At the r2SCAN+D3(BJ) level, trigonal Sn₃S₂Se₄ (space group P3m1, trigonal) (+1.5% [11̄00] uniaxial strain) shows a unit-cell edge length a of 3.810 Å, a c of 18.29 Å, a density ρ of 5.364 g/cm^3, a mean NN distance of 2.654 Å, a minimum distance from Sn to its nearest neighbors of 2.604 Å and a first-shell Sn bond distance (max.) of 2.718 Å.
At the PBE+U level, trigonal BaAgVF₆ (space group P3̄1c, trigonal) shows a unit-cell edge length a of 5.944 Å and a c of 10.60 Å.
At the DFT (r2SCAN) level, cubic KI (space group Fm3̄m, cubic) (under 6 GPa) shows a unit-cell edge length a of 6.514 Å, a density ρ of 3.989 g/cm^3, a mean NN distance of 3.257 Å, a minimum distance from K to its nearest neighbors of 3.257 Å, a first-shell K bond distance (max.) of 3.257 Å and a ΔV/V_0 of -22.60 %. Experimentally, KI (Fm-3m) at ambient pressure has a = 7.066 Å (starting material, X-ray diffraction). Experimentally, KI (cubic, Fm-3m) at ambient pressure has a density of 3.13 g/cm³ (specific gravity).
According to rev-vdW-DF2, trigonal PbSi₅C₃Ge₃ (space group P3m1, trigonal) (under 8 GPa) has a unit-cell edge length a of 3.037 Å, a c of 21.98 Å, a density ρ of 5.689 g/cm^3, a mean NN distance of 2.177 Å, a minimum distance from Ge to its nearest neighbors of 2.399 Å and a first-shell Ge bond distance (max.) of 2.621 Å.
According to DFT (PBE), orthorhombic In₃Al₂As₂Sb₃ (space group Imm2, orthorhombic) has a unit-cell edge length a of 4.443 Å, a unit cell dimension b of 4.445 Å, a c of 31.30 Å, a density ρ of 4.908 g/cm^3 and a mean NN distance of 2.680 Å.
According to DFT (PBEsol), orthorhombic WSn₃O₈ (space group Pmmm, orthorhombic) (+0.5% biaxial strain parallel to (100)) has a unit-cell edge length a of 3.161 Å, a unit cell dimension b of 6.789 Å, a c of 6.890 Å, a density ρ of 7.503 g/cm^3, a mean NN distance of 2.037 Å and a minimum distance from W to its nearest neighbors of 1.941 Å.
At the DFT (PBEsol) level, hexagonal ordered Ta₀.₅Nb₀.₅C (space group P6̄, hexagonal) shows a unit-cell edge length a of 5.248 Å, a c of 6.003 Å, a density ρ of 10.37 g/cm^3, a mean NN distance of 2.152 Å, a minimum distance from Ta to its nearest neighbors of 2.134 Å and a first-shell Ta bond distance (max.) of 2.176 Å.
According to DFT (PBE), Hf4AuCu (space group C2/m) (-2% biaxial strain in the (001) plane) has a unit-cell edge length a of 11.64 Å, a unit cell dimension b of 3.155 Å, a c of 6.558 Å, a density ρ of 13.96 g/cm^3, a mean NN distance of 2.869 Å and a minimum distance from Cu to its nearest neighbors of 2.839 Å.
According to DFT (PBEsol), Al3GaO6 (space group R-3) (+1% biaxial strain in the (0001) plane) has a unit-cell edge length a of 4.879 Å, a c of 26.14 Å, a density ρ of 4.561 g/cm^3, a mean NN distance of 1.880 Å, a minimum distance from Al to its nearest neighbors of 1.863 Å and a first-shell Al bond distance (max.) of 2.000 Å.
According to DFT (PBEsol), hexagonal Na₂MgSn (space group P6₃/mmc, hexagonal) (-3% biaxial strain parallel to (0001)) has a unit-cell edge length a of 4.869 Å, a c of 10.06 Å, a density ρ of 3.037 g/cm^3, a mean NN distance of 3.023 Å, a minimum distance from Sn to its nearest neighbors of 2.811 Å and a first-shell Sn bond distance (max.) of 2.811 Å. As measured, unstrained Na2MgSn (P63/mmc) has a = 5.049, c = 10.095 Å (293 K, diffraction).
According to DFT (PBEsol), orthorhombic ordered AlP₀.₂₅As₀.₇₅ (space group Amm2, orthorhombic) has a unit-cell edge length a of 3.978 Å, a unit cell dimension b of 7.952 Å, a c of 11.24 Å, a density ρ of 3.398 g/cm^3 and a mean NN distance of 2.416 Å.
According to DFT (PBE), berlinite-type GaPO₄ (+2.4% biaxial strain parallel to (0001)) has a unit-cell edge length a of 5.130 Å, a c of 11.12 Å, a density ρ of 3.239 g/cm^3, a mean NN distance of 1.597 Å, a minimum distance from P to its nearest neighbors of 1.547 Å and a first-shell P bond distance (max.) of 1.548 Å. Measurements on unstrained GaPO4 (P3121) find a density of 3570 kg/m³, or 3.57 g/cm³. Measurements on unstrained GaPO4 (low-quartz, P3121) find a = 4.899, c = 11.034 Å.
At the DFT (PBEsol) level, orthorhombic Cd₃SeTe₂ (space group Imm2, orthorhombic) (+2.25% biaxial strain parallel to (001)) shows a unit-cell edge length a of 4.604 Å, a unit cell dimension b of 13.80 Å, a c of 6.136 Å, a density ρ of 5.720 g/cm^3, a mean NN distance of 2.710 Å and a minimum distance from Se to its nearest neighbors of 2.651 Å.
According to DFT (PBE), monoclinic Te (space group C2/m, monoclinic) has a unit-cell edge length a of 7.698 Å, a density ρ of 6.467 g/cm^3 and a conventional unit-cell parameter β of 90.04 °. Measurements on Te (hcp) find a density of 6240 kg/m³, or 6.24 g/cm³.
According to DFT (r2SCAN), monoclinic ordered Hf₀.₁₂₅Ti₀.₈₇₅Si (space group Pm, monoclinic) (+1% [010] uniaxial strain) has a unit-cell edge length a of 8.214 Å, a unit cell dimension b of 3.688 Å, a c of 8.253 Å, a density ρ of 5.074 g/cm^3, a mean NN distance of 2.494 Å and a minimum distance from Hf to its nearest neighbors of 2.626 Å.
According to DFT (PBEsol), Si2CGe (space group P3m1) (+0.5% biaxial strain in the (0001) plane) has a unit-cell edge length a of 3.460 Å, a c of 17.61 Å, a density ρ of 3.842 g/cm^3, a mean NN distance of 2.052 Å, a minimum distance from Ge to its nearest neighbors of 2.265 Å and a first-shell Ge bond distance (max.) of 2.383 Å.
At the DFT (r2SCAN) level, monoclinic NbVMoO₈ (space group Cm, monoclinic) shows a unit-cell edge length a of 20.01 Å, a unit cell dimension b of 3.729 Å, a c of 3.962 Å, a density ρ of 4.133 g/cm^3, a mean NN distance of 1.779 Å and a conventional unit-cell parameter β of 90.59 °.
At the DFT (PBE) level, tetragonal Au₂In₅ (space group I4/mmm, tetragonal) (under 8 GPa) shows a unit-cell edge length a of 3.246 Å, a c of 28.25 Å, a density ρ of 10.80 g/cm^3, a mean NN distance of 3.015 Å and an average distance from the Au site to its 13 nearest neighbors of 3.094 Å.
According to DFT (PBEsol), Ga5P3As2 (space group R3m) (-1% uniaxial strain along [0001]) has a unit-cell edge length a of 3.914 Å, a c of 47.37 Å, a density ρ of 4.687 g/cm^3, a mean NN distance of 2.367 Å, a minimum distance from P to its nearest neighbors of 2.341 Å and a first-shell P bond distance (max.) of 2.378 Å.
At the DFT (PBEsol) level, hexagonal K₅CuSe₃ (space group P6̄2m, hexagonal) (-0.75% biaxial strain parallel to (0001)) shows a unit-cell edge length a of 8.575 Å, a c of 4.839 Å, a density ρ of 2.672 g/cm^3, a mean NN distance of 2.851 Å, a minimum distance from Se to its nearest neighbors of 2.384 Å and a first-shell Se bond distance (max.) of 2.384 Å.
At the DFT (PBE) level, tetragonal ordered Hf₀.₅Zr₀.₅O₂ (space group P4̄m2, tetragonal) (-0.75% biaxial strain parallel to (001)) shows a unit-cell edge length a of 3.578 Å, a c of 5.272 Å, a density ρ of 8.208 g/cm^3, a mean NN distance of 2.064 Å, a minimum distance from O to its nearest neighbors of 2.059 Å and a first-shell O bond distance (max.) of 2.070 Å.
According to DFT (r2SCAN), SnGeSi5C5 (space group Cm) (+1% biaxial strain in the (001) plane) has a unit-cell edge length a of 16.87 Å, a unit cell dimension b of 3.000 Å, a c of 10.17 Å, a density ρ of 3.178 g/cm^3, a mean NN distance of 1.863 Å and a minimum distance from Si to its nearest neighbors of 1.751 Å.
At the DFT (PBE) level, La2ScFeO6 (space group P4/mmm) shows a unit-cell edge length a of 3.985 Å, a c of 7.862 Å, a density ρ of 6.313 g/cm^3, a mean NN distance of 2.110 Å, a minimum distance from Fe to its nearest neighbors of 1.878 Å and a first-shell Fe bond distance (max.) of 1.992 Å.
According to DFT (PBEsol), tetragonal ordered Ge₀.₅Si₀.₅O₂ (space group P4̄2₁m, tetragonal) (+1% biaxial strain parallel to (001)) has a unit-cell edge length a of 4.348 Å, a c of 5.550 Å, a density ρ of 5.213 g/cm^3, a mean NN distance of 1.793 Å, a minimum distance from O to its nearest neighbors of 1.777 Å and a first-shell O bond distance (max.) of 1.915 Å.
At the DFT (PBEsol) level, a sheet of In2SeS shows a unit-cell edge length a of 3.920 Å, a unit cell dimension b of 6.782 Å, a mean NN distance of 2.550 Å, a thickness d from the bottommost to the topmost atom of 5.424 Å, a minimum distance from Se to its nearest neighbors of 2.629 Å and a first-shell Se bond distance (max.) of 2.634 Å.
According to DFT (PBE), LiZnF3 (space group Cmcm) (at 16 GPa) has a unit-cell edge length a of 2.791 Å, a unit cell dimension b of 9.099 Å, a c of 7.142 Å, a density ρ of 4.736 g/cm^3, a mean NN distance of 1.975 Å and a minimum distance from F to its nearest neighbors of 1.938 Å.
According to DFT (r2SCAN), hexagonal ordered Ta₀.₅Nb₀.₅P (space group P6̄m2, hexagonal) (under 8 GPa) has a unit-cell edge length a of 3.273 Å, a c of 6.601 Å, a density ρ of 9.104 g/cm^3, a mean NN distance of 2.508 Å, a minimum distance from P to its nearest neighbors of 2.507 Å and a first-shell P bond distance (max.) of 2.510 Å.
At the DFT (r2SCAN) level, monoclinic BaZrAl₈ (space group C2/m, monoclinic) shows a unit-cell edge length a of 11.88 Å, a unit cell dimension b of 4.583 Å, a c of 8.118 Å, a density ρ of 3.562 g/cm^3, a mean NN distance of 2.707 Å and a conventional unit-cell parameter β of 110.4 °.
According to rev-vdW-DF2, trigonal InGa₃N₃Sb (space group P3m1, trigonal) (+1% biaxial strain parallel to (0001)) has a unit-cell edge length a of 3.235 Å, a c of 14.31 Å, a density ρ of 6.241 g/cm^3, a mean NN distance of 2.100 Å, a minimum distance from In to its nearest neighbors of 2.258 Å and a first-shell In bond distance (max.) of 2.258 Å.
According to PBE+U, Gd2SmPb3Ge2 (space group Cmcm) has a unit-cell edge length a of 9.933 Å, a unit cell dimension b of 7.969 Å and a c of 10.77 Å.
At the DFT (PBEsol) level, monoclinic Ti₃Cr₂N₅ (space group C2/m, monoclinic) (+0.8% biaxial strain parallel to (010)) shows a unit-cell edge length a of 9.314 Å, a unit cell dimension b of 4.153 Å, a c of 6.586 Å, a density ρ of 5.820 g/cm^3, a mean NN distance of 2.061 Å and a minimum distance from Ti to its nearest neighbors of 2.052 Å.
According to DFT (PBE), monoclinic Pt₄Ni₄GeSi₇ (space group Pm, monoclinic) (-2.4% biaxial strain parallel to (001)) has a unit-cell edge length a of 7.797 Å, a unit cell dimension b of 3.432 Å, a c of 8.171 Å, a density ρ of 9.791 g/cm^3, a mean NN distance of 2.346 Å and a minimum distance from Ge to its nearest neighbors of 2.383 Å.